Computed values

U2NiC3(1 0 3) surface (space group Pnma, No. 62) / r²SCAN / work function: 3.38 eV
Zr7GeV16O56 (space group R-3, No. 148) / HSE06 / calculated E_g: 4.03 eV
Ca3TiO5 (space group I4/mcm, No. 140) / r²SCAN+rVV10 / density ρ: 3.55 g/cm³ / formation energy with respect to competing phases: 153 meV per atom / cohesive energy: 6.12 eV per atom
MgPd2Al(1 0 2) surface (space group P4/mmm, No. 123) / r²SCAN / surface energy γ: 1.31 J m-2
Ca5Ni3 (space group I4/mcm, No. 140) / r²SCAN / modulus of rigidity (G): 17 GPa / modulus of elasticity: 44 GPa
rutile RuO2, neutral V_O / r²SCAN with the RPA's correction / O vacancy formation energy with RPA correction: 3.79 eV
PrAlTeO6 (space group P-31c, No. 163) / HSE06 (remark: without spin-orbit coupling) / N_v*K* (electrons, HSE06): 1 / minimum eigenvalue of the electron effective mass tensor at the HSE06 level: 0.51 m₀ / HSE06 electron effective mass along the heaviest direction: 0.71 m₀ / min[E_CB2(k) − E_CB1(k)] for k near the CBM (HSE06): 0.56 eV / assured N_v*K* for electrons (HSE06): 1 / assured electron DOS mass m_de calculated with the HSE06 hybrid functional: 0.54 m₀
B20 CoSi (space group P213, No. 198), germanium dissolved at low concentration / r²SCAN / Ge solution energy E_sol: 0.15 eV / enthalpy of dissolution per Ge atom at saturation: 0.36 eV / ΔV_rel(Ge): 2.8 Å³
chalcopyrite ZnSnSb2(1 0 1) surface / r²SCAN+rVV10 / surface energy γ: 0.71 J m-2
SrCa2Ag(0 0 1) surface (space group Cmcm, No. 63) / r²SCAN / work function: 2.69 eV
6H-SrMnO3 (space group P63/mmc), neutral O vacancy / r²SCAN / ΔM_tot per vacancy: 0.00 μB
CeCuAl (space group P-62m, No. 189) / r²SCAN / transport spin polarization (negative if minority spins dominate): -44 % / minimum plasma frequency over all directions: 1.62 eV / intraband plasma frequency maximised over crystal directions: 2.89 eV / ρλ: 26.9 10⁻¹⁶ Ω m² / ρ × λ (best axis): 15.5 10⁻¹⁶ Ω m² / ρ × λ (worst-case axis): 42.2 10⁻¹⁶ Ω m²
Mg2GeO4 (space group P4122, No. 91) / r²SCAN / volume per atom: 10.3 Å³ per atom; vs measured: Mg2GeO4 (Fd-3m): volume = 10.01 Å³/atom (diffraction)
LaMg5Ga2 (space group Immm) / r²SCAN+rVV10 / modulus of rigidity (G): 35 GPa / modulus of elasticity: 85 GPa
Tl2BeGeTe4 (space group I-42m, No. 121) / r²SCAN+rVV10 / ΔH_f: -0.28 eV per atom
Zr3N (space group R-3c, No. 167) / r²SCAN-L / magnetization: 0.00 T / magnitude of the spin polarization at the Fermi level: 0.00 %
Ba3FeN3 (space group P63/m) / r²SCAN / volume per atom: 22.6 Å³ per atom
L21 Fe2TiAl / r²SCAN / maximum atomic magnetic moment μ_max: 0.79 μB / magnetization: 0.23 T / magnitude of the spin polarization at the Fermi level: 93 % / energy of the lowest non-ferromagnetic order relative to the ferromagnetic state: 26 meV per magnetic atom; vs measured: Fe2TiAl (phase not stated): saturation moment per atom = 0.0275 μB (4.2 K)
scheelite SrWO4 (space group I41/a), start: r²SCAN / GW (G0W0 from r²SCAN) / calculated E_g: 7.05 eV
Ca4GeN4 (space group P21/c), start: r²SCAN / G0W0 from r²SCAN / lowest direct E_g^QP (G0W0 from r2SCAN): 2.69 eV / energy of the minimum direct gap above E_g in r²SCAN-based G₀W₀: 0.00 eV
Eu2GaSi (space group Amm2) / r²SCAN+rVV10 / net spin moment: 0.00 Bohr magnetons per atom
CdAlBiTe(11-20) surface (space group R3m, No. 160) / r²SCAN+rVV10 / ionization energy: 4.97 eV
Li2Sr2Nb3O10(0 0 1) surface (space group I4/mmm, No. 139) / r²SCAN+rVV10 / surface energy γ: 0.99 J m-2
Ti8W2Ir (space group C2/m, No. 12) / PBEsol / volume per atom: 15.7 Å³ per atom
Tl3VSe2S2(1 0 1) surface (space group Fmm2, No. 42) / r²SCAN+rVV10 / surface energy γ: 0.34 J m-2
TlBiTe2 (space group R-3m, No. 166) / r²SCAN+rVV10 / elongation of the crystal's equilibrium form: 1 / equilibrium morphology flatness: 1.197 / Wulff area fraction of the main facet family: 41 % / surface energy weighted by Wulff facet area fractions: 0.37 J m-2 / formation energy E_f of 5 nm NPs: -0.243 eV per atom / sphericity of the Wulff shape: 0.93
sulvanite-type Cu3NbTe4, gap: HSE06, wavelength: 589, thickness: 500 / r²SCAN+rVV10 / calculated Kane parameter E_p for the transition across the lowest direct bandgap: 0.00 eV
YZr4N6 (space group Cmcm, No. 63) / r²SCAN+rVV10 / volume per atom: 12.7 Å³ per atom
Sc3Ag4Al4 (space group Immm) / r²SCAN / B_0: 91 GPa
ZrMnFe (space group Amm2) / PBEsol / ΔH_f: -0.23 eV per atom
Hf5Sb3 (space group P63/mcm, No. 193) / r²SCAN / calculated E_g: 0.00 eV
ScHf3N2 (space group P-3m1), interstitial He / r²SCAN / change in total magnetic moment of the cell on adding one He atom: 0.00 μB